Simulation summary

| formula | symmetry | system | theory | remark | calculated energy band gap [eV] | observed |
|---|---|---|---|---|---|---|
| KBiO2 | No. 43 | - | HSE06 | - | 3.6 | - |
| Li3Co2TaO6 | No. 70 | - | r2SCAN+U | - | 3.0 | - |
| Ca2BeN2 | No. 12 | - | DD-RSH-CAM | - | 2.7 | - |
| Np2Ni21B6 | No. 225 | - | r2SCAN | - | 0.0 | - |
| Na3VO4 | No. 121 | - | HSE06 | - | 5.6 | - |
| RbMnSbSe3 | No. 36 | - | HSE06 | - | 1.2 | - |
| BaSi2S5 | I-42d | start: r²SCAN | GW (G0W0@r2SCAN) | - | 4.8 | - |
| RuB2 | No. 62 | - | r2SCAN+rVV10 | - | 0.3 | RuB2 (orthorhombic layered, puckered boron honeycomb, Pmmn): band gap = 0 eV (metallic, no gap) |
| K2HfO3 | No. 63 | - | r2SCAN | - | 4.2 | - |
| Sr2MgBr6 | P-31m | - | HSE06+D3 | - | 5.2 | - |
| CuPt-ordered Ga0.5Al0.5As | No. 160 | - | DD-RSH-CAM with spin-orbit coupling | - | 1.8 | - |
| LaHfSbO6 | No. 149 | - | HSE06 | - | 5.3 | - |
| Pb2ZnWO6 | Cm | - | HSE06 | - | 3.4 | - |
| CsCuHgS2 | No. 67 | - | HSE06 | - | 2.5 | - |
| TaTe2 | No. 166 | - | r2SCAN+D3 | - | 0.0 | TaTe2 (C2/m): band gap = 0 eV (metallic, no gap) |
| GdYPt2In | No. 136 | - | r2SCAN | - | 0.0 | - |
| RbLiHgCl4 | No. 40 | - | HSE06 | - | 4.4 | - |
| K8LaMn | C2/m | - | r2SCAN | - | 0.0 | - |
| matlockite-type BaBrF | - | - | DD-r2SCANH with spin-orbit coupling | - | 7.4 | band gap = 8.3 eV (excitation spectrum threshold) |
| wurtzite-derived ZnSiN2 | - | - | HSE06 | - | 4.9 | - |
| RbSnBr3 | Pnma | - | HSE06 | - | 1.6 | - |
| CsSr2Cl5 | No. 123 | - | HSE06 | - | 6.0 | - |
| RbFeO2 | No. 122 | - | r2SCAN+U | - | 3.5 | - |
| BeGeF4 | No. 85 | - | r2SCAN+rVV10 | - | 5.3 | - |
| K2TlVO4 | No. 121 | - | HSE06 | - | 3.9 | - |
| Sm2MnTiO6 | No. 14 | - | HSE06 | 4f levels left out | 3.2 | - |
| MgCoWCl7 | No. 12 | - | r2SCAN+U+rVV10 | - | 2.3 | - |
| AgYSe2 | No. 166 | - | HSE06 | - | 2.5 | - |
| LuHBr2 | No. 160 | - | HSE06 | - | 4.6 | - |
| NaZnP | No. 194 | - | HSE06 | - | 2.0 | - |
| Ga3P4H3 | No. 8 | - | r2SCAN | - | 1.8 | - |
| Lu2O3 | No. 167 | - | r2SCANh | - | 5.6 | Lu2O3 (Ia-3): band gap = 5.5 eV (optical edge) |